First-principles data

DFT (PBEsol) run on N2VZr in P-3m1, no. 164, -4.5% biaxial strain in the (0001) plane finished: volume = 9.7 Å³/atom
PBE+D3(BJ) run on SSeSn in C2/m, no. 12, -0.5% uniaxial strain along [010] finished: volume = 24.2 Å³/atom
DFT (r2SCAN) run on GeN8Si2Sn3 in Pm, no. 6, -0.75% biaxial strain in the (100) plane finished: volume = 13.4 Å³/atom
DFT (PBE) run on cubic perovskite NbO3Sr in Pm-3m, no. 221 finished: volume = 13.4 Å³/atom; vs measured: NbO3Sr (Pnma): volume = 13.07 Å³/atom (diffraction)
DFT (PBEsol) run on MnTe in P6_3/mmc, no. 194, +3.6% biaxial strain in the (0001) plane finished: volume = 22.0 Å³/atom; vs measured: unstrained MnTe (Fm-3m): volume = 26.73 Å³/atom (diffraction)
DFT (PBE) run on AlCu2InO4 in P-3m1, no. 164, at 1.5 GPa finished: volume = 12.1 Å³/atom
PET-OMat-S (machine-learned potential) run on CO8Si2Sn in P3m1, no. 156, at 1.5 GPa finished: volume = 17.5 Å³/atom
DFT (PBEsol) run on MnSe in Fm-3m, no. 225 finished: volume = 19.0 Å³/atom; vs measured: MnSe (P63mc): volume = 24.70 Å³/atom (diffraction)
DFT (PBEsol) run on ordered NbAs0.25P0.75 in Pmm2, no. 25, -2% biaxial strain in the (001) plane finished: volume = 15.6 Å³/atom
GFN1-xTB (tight binding) run on In3AlN4 in P3m1 finished: volume = 16.1 Å³/atom
DFT (PBE) run on AlGa5N6 in P31m, no. 157, +0.75% biaxial strain in the (0001) plane finished: volume = 11.7 Å³/atom
MACE-MPA-0 (machine-learned potential) run on wurtzite AlP in P6_3mc, no. 186, at 1 GPa finished: volume = 20.6 Å³/atom